Computed values

Bi2TeSe3Cl8 [P1] | evGW0@PBEsol | calculated E_g: 2.74 eV
Au5Ag4Zn4 [P-1] | vdW-DF3-opt1 (remark: doubtful) | density of states within about 0.4 eV of the Fermi energy: 0.309 states/eV per atom
CdSnCl6 [R-3], (10-10) surface, 9.0 Å film | revTPSS (remark: doubtful: it includes the strain energy of another functional's geometry) | E_surf: 0.10 J/m^2
Ti2AlC [R3m], (11-20)-oriented surface, slab thickness = 9.1 Å | PBEsol | E_surf: 2.61 J/m^2
chalcopyrite CdSnSb2, (110)-oriented surface, slab thickness = 13.8 Å | HISS+SOC | electron affinity χ: 4.30 eV
Zr3C2Sn MAX phase, Hf_Zr (3-fold site), substitution level 1/18 | r2SCAN | unit-cell parameter a: 3.368 angstrom | unit cell dimension c: 20.02 angstrom | average distance from the dopant site to its 3 nearest neighbors: 2.238 angstrom | volumetric strain based on volume per atom: -0.223 %
BaCdOS [P63mc], (11-20)-oriented surface, slab thickness = 10.4 Å | SevenNet-0 (machine-learned potential) | E_surf: 0.44 J/m^2
MgMn5O8 [I-4m2], Fe substituting for Mn (site 1 of 2), 1 in 10 | SCAN+rVV10 (remark: not the ground state) | substitutional energy: 1.34 eV
Ba2YS3, thin film exposing the (10-10) face, ≈14-Å-thick layer, indices in the ordered crystal's lattice basis | r2SCAN | density of states within about 0.2 eV of the Fermi energy: 0.297 states/eV per atom
Sr3AsSb [Pmmn], (100)-oriented surface, slab thickness = 4.7 Å | HSEsol | calculated E_g^dir: 0.491 eV
Y6SiS5 [C2/m], In_Y (site 1 of 2), substitution level 1/18 | HISS | density of states within about 0.4 eV of the Fermi energy: 0.282 states/eV per atom
Mn4ZnN3 [P63/mmc], Cd_Zn, 16.7% Cd-doped | PBEsol | density of states within about 0.4 eV of the Fermi energy: 0.605 states/eV per atom | spin polarization near the Fermi level: -18.65 % | total magnetic moment per cell: 50.33 Bohr magnetons | largest local magnetic moment (spin contribution): 2.271 Bohr magnetons
ordered ZrPtSi0.5Ge0.5 [Pmn21] | PBEsol | formation energy from the elements: -1.15 eV atom⁻¹
D03 Fe3Ga [Fm-3m], Sn_Fe (next to 4 Fe and 4 Ga), substitution level 1/24 | PBEsol (remark: doubtful: the average over energy may be far from the value at the Fermi level itself, and can even change the other way) | density of states within about 0.4 eV of the Fermi energy: 0.890 states/eV per atom
L10 CoNi, (110)-oriented surface, slab thickness = 3.4 Å | rMGGAC | calculated E_g: 0.00 eV
YInSnBr6 [P312], (11-20)-oriented surface, slab thickness = 14.8 Å | r2SCAN | ionization potential: 6.35 eV
Ti9Fe2Au16 [I4/mmm], close pair | PBEsol | density of states within about 0.4 eV of the Fermi energy: 0.585 states/eV per atom | spin polarization near the Fermi level: -17.20 % | total magnetic moment per cell: 1.126 Bohr magnetons | largest local magnetic moment (spin contribution): 1.314 Bohr magnetons | E(pair) − E(isolated defects): 0.520 eV
K3BiO4 [P-1] | PBEsol | average volume per atom: 18.8 Å³ per atom [experimental value: volume = 18.71 Å³/atom (diffraction)]
BiSb3S2Se2Te2 [Cm] | rev-vdW-DF2 | excess enthalpy over a mechanical mixture of C2/m Sb2SSeTe and C2/m Bi2SSeTe: -1.846 meV/atom
ScGaAl2O6 [P-3m1], (10-10) surface, 8.2 Å film | PBEsol | ionization potential: 6.23 eV
BaAgZn2 [R-3m], (11-20) surface, 4.5 Å film | optB88-vdW (remark: doubtful: it includes the strain energy of another functional's geometry) | E_surf: 0.67 J/m^2
ordered Ba0.5Sr0.5RuTeO6 [C2] | r2SCAN (remark: doubtful) | conduction-band effective mass: 3.53 m_0
Ba3Sr3Ir3AlGa2 [Cm] | LDA (remark: doubtful: it includes the strain energy of another functional's geometry) | formation energy from the elements: -0.39 eV atom⁻¹
ordered Sr0.75Ca0.25O [Pm-3m], As_O (next to 2 Ca and 4 Sr), substitution level 1/16 | r²SCAN+D3(BJ)-ATM | total magnetic moment per cell: 1 Bohr magnetons | largest local magnetic moment (spin contribution): 0.543 Bohr magnetons